Compound & Space group & Case & Theory & Remark & Result & measured \\
\hline
AgIn (112̄0) surface & P6̄m2 & thickness t = 6.3 Å & PET-MAD-S 1.6 (machine-learned potential) & - & E_surf 0.6 J m⁻² & - \\
TiSnO₄ & I4̄m2 & Ta_Sn defect, substitution level 1/5 & DFT (PBE) & - & unit cell dimension a 3.898 Å; length of lattice vector c 10.29 Å; mean dopant-site bond length (CN = 6) 1.994 Å; volumetric strain based on volume per atom -0.379 % & - \\
RbAuIBr2 & P-1 & - & PW91 & doubtful: it includes the strain energy of another functional's geometry & mixing energy relative to RbAuI₃ and RbAuBr₃ in the C2/m structure -2.658 meV per atom & - \\
SnSiO₄ (100) surface & I4̄ & thickness t = 5.3 Å & DFT (PBE) & - & VBM depth below vacuum 7.7 eV & - \\
HfZrSn₂S₈ & Pm & - & HSE06@PBE & - & theoretical minimum direct energy gap 2.286 eV & - \\
hR3-calcium disilicide (112̄0) surface & - & thickness t = 3.8 Å & vdW-DF & - & theoretical E_gap 0.0 eV & bulk CaSi2 (3-layer polytype, R-3m): band gap = 0 eV (metallic, no gap) \\
Bi₂Te₂Se & - & sheet & revPBE & - & theoretical maximum bandgap in the neighbourhood of the Fermi energy 0.997 eV; theoretical energy gap between occupied and unoccupied states 0.997 eV & - \\
HgMg₂SeTe₂ (100) surface & Imm2 & thickness t = 9.0 Å & DFT (PBE) & - & electron affinity (EA) 3.9 eV & - \\